Calculated properties

| Compound | Space group | Case | Functional | Remark | Result | lab value |
|---|---|---|---|---|---|---|
| tetragonal NbVO5 | P4/nmm | - | r2SCAN | - | net magnetic moment 0.00 μB per atom | - |
| monoclinic Mn2CrO4 | C2/c | - | r2SCAN | - | net magnetic moment 0.00 μB per atom | Mn2CrO4 (spinel): saturation moment per atom 0.154 μB |
| orthorhombic Hf3ZnN | Cmcm | - | the Boltzmann equation for a metal (on r2SCAN's electron-phonon coupling, with PBEsol's spin-orbit correction) | - | mean free path of electrons at 300 K in r2SCAN, with any correction for spin-orbit coupling 3.4 nm; phonon-limited resistivity at 300 K in r2SCAN, with any correction for spin-orbit coupling 44.28 μΩ cm; resistivity at 300 K of a square wire 8 nm wide in r2SCAN, with any correction for spin-orbit coupling 29.5 μΩ cm; Drude lifetime of the electrons at 300 K in r2SCAN, with any correction for spin-orbit coupling 7.5 fs; ratio of the highest to the lowest resistivity by direction 3.56; phonon-limited resistivity at 300 K along the best direction 24.07 μΩ cm | - |
| monoclinic AlNbO4 | C2/m | - | an optimally tuned hybrid (PBE-based) | - | tuned share of exact exchange at short range 26.0 %; spread of the Wannier function that it's tuned on 1.04 Å² | - |
| Na2Pt3Ge | R-3m | - | r2SCAN | - | volume 17.2 Å³ per atom | - |
| FeSi-type PtGa | - | - | r2SCAN | - | net magnetic moment 0.00 μB per atom | - |
| hexagonal Y5Si3H | P6_3/mcm | - | r2SCAN, for the best-conducting or the mean polarisation | above a zero of ε1 at 0.58 eV that is too damped to count | energy of the lowest plasmon for the best-conducting or the mean polarisation 14.66 eV | - |
| La2Y2As3S | Cmmm | - | r2SCAN | - | net magnetic moment 0.00 μB per atom | - |
| orthorhombic TiMoN2 | Pmmn | - | r2SCAN | - | phonon-limited resistivity at 300 K along the best direction in r2SCAN, with any correction for spin-orbit coupling 22.63 μΩ cm | - |
| orthorhombic Rb2CrO4 | Pnma | - | r2SCAN | - | volume 18.5 Å³ per atom | volume 18.45 Å³/atom (293 K, diffraction) |
| rhombohedral ScIn3S6 | R3 | (0001) surface plane | r2SCAN+rVV10 | - | surface energy 0.41 J/m² | - |
| tetragonal ordered CdTe0.8S0.2 | I-4 | temperature: 300 | derived from AMSET without the carriers' screening of phonons (r2SCAN's bands fitted to HSE06's, with spin-orbit coupling), and from the phonons' Boltzmann equation (r2SCAN) | - | peak figure of merit with electrons at 600 K for the lattice scaled from 300 K 0.128 | - |
| tetragonal SrTi2As2O | P4/mmm | - | PBEsol | - | formation energy -1.62 eV per atom | - |
| ZrSeS | P3m1 | - | G0W0 from r2SCAN | - | electrons' onset of fast impact ionisation by G0W0 4.89 eV; calculated band gap by G0W0, as the ionisation rates use it 1.57 eV; holes' onset of fast impact ionisation by G0W0 3.6 eV; lifetime of electrons 15 eV above the conduction bottom by G0W0 0.50 fs | ZrSeS (alloy, P-3m1): band gap 1.32 eV (optical absorption) |
| tetragonal YCu2Si2 | I4/mmm | - | r2SCAN+rVV10 | - | formation energy -0.65 eV per atom | - |
| tetragonal AgCuHgSiS4 | I-4 | - | r2SCAN | - | bulk modulus 72 GPa | - |
| orthorhombic Gd5Y3O12 | I2_12_12_1 | - | Boltzmann equation in r2SCAN | without scattering by spins | ratio of the best direction's lattice thermal conductivity to the worst's at 300 K by the Boltzmann equation in r2SCAN 1.04; lattice thermal conductivity in its worst direction at 300 K by the Boltzmann equation in r2SCAN 9.53 W/(m K); mean lattice thermal conductivity at 300 K by the Boltzmann equation in r2SCAN 9.76 W/(m K); mean lattice thermal conductivity in r2SCAN at 300 K in grains of 20 nm 2.45 W/(m K) | - |
| antiperovskite Sc3InC | - | (110) surface plane | r2SCAN | - | work function 2.44 eV | - |
| tetragonal FeCo2 | I4/mmm | (102) surface plane | r2SCAN | - | work function 4.49 eV | - |
| orthorhombic CdGeN2 | Pna2_1 | - | r2SCAN | - | lattice thermal conductivity in its best direction at 300 K by the Boltzmann equation in r2SCAN 27.40 W/(m K) | - |
| monoclinic ordered TiGe0.25Si0.75 | P2_1/m | - | r2SCAN, at 300 K with vibrations | - | volume at 300 K with vibrations by r2SCAN 15.18 Å³ per atom | - |
| rhombohedral BiFeO3 | R3c | - | r2SCAN+U+rVV10, with HSE06's ε∞ | - | largest coupling of a longitudinal thickness vibration 28.4 %; largest longitudinal piezoelectric voltage coefficient 92.4 mV m/N; largest harvesting figure e31,f²/ε 37.3 GPa; largest coupling of a shear thickness vibration 43.3 % | - |
| tetragonal Ti9SnO20 | I-4 | - | r2SCAN | - | volume 11.6 Å³ per atom | - |
| monoclinic KPb4S5 | C2/m | - | r2SCAN+rVV10 | - | density 6.54 g/cm³; energy above competing phases 26 meV/atom; cohesive energy 3.61 eV/atom; states at Fermi level 0.47 per eV per atom | - |
| monoclinic Ti5O2 | C2/m | - | r2SCAN+rVV10 | - | formation energy -1.75 eV per atom | - |
| tetragonal CaCdF4 | P4/mmm | - | r2SCAN+rVV10 | - | net magnetic moment 0.00 μB per atom | - |
| tetragonal MgCdZn2S4 | I-42m | - | r2SCAN | - | volume 21.6 Å³ per atom | - |
| monoclinic Cu2ZnSiSe2S2 | C2 | - | HSE06 | - | calculated least direct gap 2.06 eV; calculated band gap with spin-orbit coupling 2.03 eV | - |
| zircon-type ScVO4 | I41/amd | - | r2SCAN | without LO-TO splitting | highest zone-center phonon frequency 938 cm⁻¹ | highest zone-centre phonon 914.2 cm⁻¹ (powder, Raman) |
| double perovskite Ba2CoWO6 | - | - | r2SCAN | - | volume 13.3 Å³ per atom | volume 13.30 Å³/atom (diffraction) |
| stannite Cu2CdGeTe4 | - | - | r2SCAN+rVV10 | - | shear modulus 23 GPa; Young's modulus 59 GPa | - |
| monoclinic AgZnGaS3 | Cm | - | HSE06 | - | complexity factor of the electrons in HSE06 1; electron mass in HSE06, in the lightest direction 0.18 mₑ; electron mass in HSE06, in the heaviest direction 0.24 mₑ; least vertical distance from the electrons' band to the next, near its edge, in HSE06 1.67 eV; assured complexity factor of the electrons in HSE06 1; assured density-of-states mass of the electrons in HSE06 0.20 mₑ | - |